Computed values

In the lab, AgI (iodargyrite, P63mc) shows a formation enthalpy of -61.8 kJ/mol, or -0.32 eV/atom (298 K).
Task: estimate the r2SCAN+D4 result for AgI (P42/ncm).
Answer: heat of formation -0.20 eV atom⁻¹

Q: What does DFT (r2SCAN) give for Mg2Al2O5 (P21, #4)?
A: The heat of formation is -3.08 eV atom⁻¹.

In experiments on FeOCl (Pmmn), the formation enthalpy is -411 kJ/mol (powder, 298.15 K, HCl solution calorimetry).
Task: estimate the r2SCAN+U result for FeOCl (iron oxychloride) (Pmm2, #25).
Answer: heat of formation -1.17 eV atom⁻¹

Task: estimate the DFT (r2SCAN) result for LiSnF3 (R3m, #160).
Answer: heat of formation -2.70 eV atom⁻¹

Task: estimate the DFT (r2SCAN) result for Co2InSe3 (I-4m2, #119).
Answer: heat of formation -0.38 eV atom⁻¹

Q: What does DFT (PBE) give for Y2SeS (R-3m, #166)?
A: The heat of formation is -1.92 eV atom⁻¹.

Task: estimate the DFT (r2SCAN) result for Sr2C2S (Cmme, #67).
Answer: heat of formation -1.04 eV atom⁻¹

Task: estimate the DFT (r2SCAN) result for FrRbGaF5 (Pmmm, #47).
Answer: heat of formation -3.03 eV atom⁻¹

Task: estimate the r2SCAN+rVV10 result for Ag3FeCl6 (P21/c, #14).
Answer: heat of formation -0.85 eV atom⁻¹

Q: What does DFT (r2SCAN) give for RbNiMoF6 (F-43m)?
A: The heat of formation is -2.58 eV atom⁻¹.

Q: What does r2SCAN+D3 give for Sr2Zr2TeSe5 (P21/m)?
A: The heat of formation is -1.81 eV atom⁻¹.

Task: estimate the DFT (r2SCAN) result for Ag2ZnFe2S5 (Cc, #9).
Answer: heat of formation -0.52 eV atom⁻¹

Task: estimate the DFT (r2SCAN) result for Ca2Rh2Bi (C2/c).
Answer: heat of formation -0.60 eV atom⁻¹

Task: estimate the DFT (PBE) result for CaIBr (calcium bromide iodide) (R-3, #148).
Answer: heat of formation -1.83 eV atom⁻¹

Q: What does DFT (r2SCAN) give for AlSbO4 (aluminum antimonate) (P-421m, #113)?
A: The heat of formation is -2.31 eV atom⁻¹.

Q: What does DFT (r2SCAN) give for Li10Mn2O7 (I-4m2, #119)?
A: The heat of formation is -1.96 eV atom⁻¹.

Q: What does DFT (r2SCAN) give for Ag2YTe2I (R3m, #160)?
A: The heat of formation is -0.82 eV atom⁻¹.

Q: What does r2SCAN+rVV10 give for Na2V2OSe2 (I4/mmm, #139)?
A: The heat of formation is -1.50 eV atom⁻¹.

Q: What does hybrid DFT (HSE06) give for CuAlSiSe4 (I-4, #82)?
A: The heat of formation is -0.68 eV atom⁻¹.

Task: estimate the DFT (PBE) result for LiMg2ReN4 (Pmn21, #31).
Answer: heat of formation -0.67 eV atom⁻¹

Task: estimate the DFT (r2SCAN) result for Ag6V2O7 (P1, #1).
Answer: heat of formation -1.25 eV atom⁻¹

Task: estimate the DFT (PBE) result for LiRh2Si2 (P4/mbm).
Answer: heat of formation -0.76 eV atom⁻¹

Task: estimate the DFT (r2SCAN) result for Ta2MoO8 (Cm).
Answer: heat of formation -2.69 eV atom⁻¹

Task: estimate the DFT (PBE) result for ZrAg2Zn (Fm-3m, #225).
Answer: heat of formation -0.10 eV atom⁻¹

Task: estimate the DFT (PBE) result for NiHfTe (P4/nmm, #129).
Answer: heat of formation -0.41 eV atom⁻¹

Task: estimate the DFT (r2SCAN) result for HfFeGe (Pnma, #62).
Answer: heat of formation -0.56 eV atom⁻¹

Q: What does DFT (r2SCAN) give for Cs2KTaS4 (P212121, #19)?
A: The heat of formation is -1.52 eV atom⁻¹.

Experiment gives CaB2O4 (orthorhombic) a formation enthalpy of -2077 kJ/mol (298 K).
Task: estimate the r2SCAN+U result for CaB2O4 (calcium metaborate) (C2/c, #15) (treated as non-magnetic).
Answer: heat of formation -2.97 eV atom⁻¹

Task: estimate the r2SCAN+rVV10 result for LiAgB2O4 (I-4).
Answer: heat of formation -2.00 eV atom⁻¹

Q: What does DFT (PBEsol) give for TlAcF6 (P21/m)?
A: The heat of formation is -2.98 eV atom⁻¹.

Q: What does DFT (r2SCAN) give for Ba2Sr48Zn21 (P2/m)?
A: The heat of formation is -0.09 eV atom⁻¹.

Task: estimate the DFT (r2SCAN) result for KCr2SbO6 (P63/m, #176).
Answer: heat of formation -2.09 eV atom⁻¹